Calculated properties

Compound & Symmetry & Case & Method & Calculated band gap [eV] & experiment \\
\hline
InGaAlSb3 & #44 & uniaxially strained by +1% along [001], zero transverse strain & HSE06@PBE & 0.8 & - \\
Sr2ScNbO6 & #123 & - & PBEsol & 0.8 & - \\
PbNbO3 & #87 & - & PBEsol & 0.0 & - \\
ordered Zn0.75Hg0.25Te & #215 & P-43m-type ordering & HSE06@PBE & 1.6 & - \\
SnSiO4 & P21/c & +2.4% biaxial strain in the (001) plane & r²SCAN & 2.7 & - \\
Li2PbGeS4 & #82 & ε_biax = -3% in the (001) plane, all other strains zero & HSE06 & 1.9 & unstrained Li2PbGeS4 (I-42m): band gap = 2.41 eV \\
YAlBN3 & #156 & - & HSEsol & 2.7 & - \\
Al3AsSb2 & #44 & - & PBE & 1.0 & - \\
InAsNi2O6 & #146 & same cell size and shape as InSbNi2O6 & PBE & 0.2 & - \\
Ba2FeNbO6 & #123 & (110) biaxial strain, ε = +1.6% & LAK & 0.0 & - \\
In4TeSeS2 & #156 & P3m1 ordered phase, 12% dissimilar pairs & LDA & 0.0 & - \\
cubic PbTiO3 & - & - & PBE+SOC & 1.6 & - \\